{"formula": "ordered CdSe0.2Te0.8", "sg": "R3m", "xc": "DFT-LDA", "calculated band gap [eV]": 0.36, "experiment": "CdSe0.2Te0.8 (alloy, F-43m): band gap 1.43 eV (photoluminescence)"}
{"formula": "CdI2-type PtSe2", "case": "-1.5% biaxial strain in the (0001) plane", "xc": "PBE+D3(BJ)", "calculated band gap [eV]": 0.00, "experiment": "PtSe2 (1T, P-3m1): band gap 0.62 eV (film, bilayer, scanning tunneling spectroscopy)"}
{"formula": "ordered Sn0.5Ge0.5Pb2", "sg": "P3m1", "case": "at 0.5 GPa", "xc": "MS2", "calculated band gap [eV]": 0.00}
{"formula": "tetragonal HfSrO3", "xc": "HSE06 hybrid DFT", "calculated band gap [eV]": 5.66, "experiment": "HfSrO3 (cubic perovskite, Pm-3m): band gap 6.1 eV"}
{"formula": "Ge2O3H2", "sg": "R-3", "xc": "PBE0@PBE", "calculated band gap [eV]": 6.83}
{"formula": "CdCsF3", "sg": "Pm-3m", "case": "on the lattice of CsMgF3", "xc": "GW (G₀W₀@PBE)", "calculated band gap [eV]": 6.55}
{"formula": "Ge4SSe2Te", "sg": "Pm", "case": "+1.5% uniaxial strain along [100]", "xc": "PBE0@PBE", "calculated band gap [eV]": 1.78}
{"formula": "TaSiC2", "sg": "P3m1", "case": "P3m1 order with 12% unlike pairs", "xc": "RPBE", "calculated band gap [eV]": 0.00}